Computed values

formula & space group & case & method & remark & result & observed \\
\hline
half-Heusler yttrium palladium bismuthide(110) & #216 & - & r²SCAN & - & specific surface energy 1.12 J/m² & - \\
Ba3TlN3 & #176 & - & r²SCAN & - & V/N 24.4 Å3/atom & - \\
Bi4Sr8OF2 & #139 & - & r2SCAN+rVV10 & - & V/N 29.6 Å3/atom & - \\
Ba2CuUO6 & I4/m & temperature: 300 & r2SCAN+U & without scattering by spins & phonon thermal conductivity κph in the direction where it is highest, from the Boltzmann equation with r2SCAN+U at 300 K 2.30 W/m·K; directionally averaged isotopically pure lattice thermal conductivity κ_lat at 300 K from the Boltzmann transport equation with r²SCAN+U 2.17 W/m·K; lattice thermal conductivity along the a axis at 300 K from the Boltzmann transport equation with r2SCAN+U 2.30 W/m·K; κ_lat,b (300 K, BTE, r²SCAN+U) 2.30 W/m·K; r²SCAN+U Boltzmann transport lattice thermal conductivity κ_lat along [001] at 300 K 1.88 W/m·K & - \\
CuHfPS & #156 & - & r²SCAN & - & D_calc 7.08 g/cm3; E_coh 5.26 eV per atom & - \\
Cd2YNaTe2Se2 & #166 & - & r2SCAN+rVV10 & - & net magnetization 0.00 Bohr magnetons per atom & - \\
SnHgK2Te4 & #121 & - & r2SCAN+rVV10 & - & net magnetization 0.00 Bohr magnetons per atom & - \\
BaSr2CaSnSeS4 & P1 & - & at 0 K, r2SCAN+rVV10 & - & largest component of the clamped Pockels tensor 37.09 pm/V; clamped Pockels figure of merit n³r maximised over direction 724.8 pm/V; max. n³r^S/ε (ε parallel to the field) 36.61 pm/V & - \\
BaLiP & #194 & - & HSE06 & - & min[E_CB2(k) − E_CB1(k)] for k near the CBM (HSE06, up to 5 eV) 0.27 eV; HSE06-calculated limited DOS effective mass of electrons 0.48 m₀ & - \\
Ba(IO3)2·H2O & #2 & - & an optimally tuned hybrid (PBE-based, with a spin-orbit correction) & - & calculated energy difference ΔEg between the smallest direct and fundamental band gaps using the optimally tuned (OT) hybrid 0.08 eV & - \\
GaAlO3 & R32 & - & r²SCAN & - & r2SCAN-BTE κl ∥ a at 300 K 14.28 W/m·K; lattice thermal conductivity along the b axis at 300 K (BTE, r2SCAN) 14.28 W/m·K; κL along c at 300 K (r2SCAN-BTE) 15.73 W/m·K; thermal-conductivity-weighted median phonon mean free path at 300 K from r2SCAN BTE calculations 63.3 nm; lattice contribution to the thermal conductivity at 300 K (directional average, single isotope per element, r2SCAN + BTE) 14.87 W/m·K; Γ_4ph/Γ_total of heat-carrying phonons at 300 K (r2SCAN, BTE) 3.0 % & - \\
Cs2Cl & P-3m1 & - & PBEsol & - & e-ph-limited resistivity at 300 K, minimised over current direction 11.95 uOhm cm; ρ_max/ρ_min over crystal directions 29.66; resistivity due to phonon scattering at 77 K, calculated with Ziman's formula 4.05 uOhm cm; relative temperature coefficient of the electron-phonon resistivity, d(ln ρ)/dT, at 300 K 0.339 % per K; electron momentum relaxation time at 300 K (Drude model) 68.2 fs; plasma frequency (PBEsol) 2.02 eV & - \\
Tl4Te2SeS & #26 & - & optB86b-vdW & - & V/N 30.1 Å3/atom & - \\
Lu2I5Cl & F222 & - & r²SCAN & - & D_calc 3.91 g/cm3; E_compound − E_competing phases 23 meV/atom; E_coh 3.74 eV per atom & - \\
ZnMgSe2 & #160 & temperature: 300 & r2SCAN+rVV10 & - & κL along c at 300 K (r2SCAN-BTE) 10.22 W/m·K & - \\
mercury(I) tungstate & #14 & - & r2SCAN with independent particles and HSE06's gap, at long wavelengths & - & static birefringence Δn (IPA) 0.204; static refractive index in the independent-particle approximation 2.06 & - \\
Mg3VS4 & Pm-3m & - & HSE06+D3 & - & calculated energy band gap 3.06 eV & - \\
Ga6LiSi(010) & #64 & - & r2SCAN+rVV10 & - & specific surface energy 0.86 J/m² & - \\
ReMo2 & #164 & - & r2SCAN+rVV10 & - & heat of formation 0.04 eV per atom & - \\
Sn2GeAs2 & #166 & compare: mixture & RPBE & - & RPBE equilibrium volume 25.32 Å3/atom; RPBE formation energy 0.070 eV per atom & - \\
Ga2Cu3Sc & #194 & - & r²SCAN & - & mean interband contribution to Im ε between 800 and 2500 nm 42.4; average C_abs/V of a small sphere in water (λ = 700–1350 nm) 4.4 μm² per μm³; average C_abs/V of a small sphere in water (λ = 400–700 nm) 16.1 μm² per μm³ & - \\
Sc2CuTe4 & #227 & - & r²SCAN & - & net magnetization 0.00 Bohr magnetons per atom & - \\
brucite-type nickelous hydroxide & - & - & r2SCAN+U+rVV10 & - & V/N 7.6 Å3/atom & volume = 7.80 Å³/atom (293 K, diffraction) \\
MoWSi & #189 & - & r²SCAN & - & D_calc 11.68 g/cm3; E_compound − E_competing phases 143 meV/atom; E_coh 6.23 eV per atom; total density of states (TDOS) at EF 0.39 per eV per atom & - \\
BiPb3In(10-1) & #8 & - & r2SCAN+rVV10 & - & specific surface energy 0.48 J/m² & - \\
Ga6La4O15 & #8 & - & r²SCAN & - & incompressibility 123 GPa & - \\
CoFeSi2 & #11 & - & r²SCAN & - & net magnetization 0.00 Bohr magnetons per atom & - \\
zinc-blende ruthenium monocarbide & - & no spin & r2SCAN+rVV10 & - & shear modulus of elasticity 71.9 GPa; E-modulus 199 GPa & - \\
Sc12Ni6Ge & Im-3 & - & r²SCAN & - & largest site-resolved magnetic moment 0.02 μB; μ0M 0.03 T; abs((N_↑ − N_↓)/(N_↑ + N_↓)) at EF 24 % & - \\
Pd3CuO4 & #65 & - & r2SCAN+U & - & shear modulus of elasticity 39 GPa; E-modulus 110 GPa & - \\
Ni14GdO16 & #123 & - & r2SCAN+U & - & net magnetization 0.19 Bohr magnetons per atom & - \\
PbSn2Po3 & I4/mmm & (110) surface & r2SCAN+rVV10 & - & specific surface energy 0.33 J/m² & - \\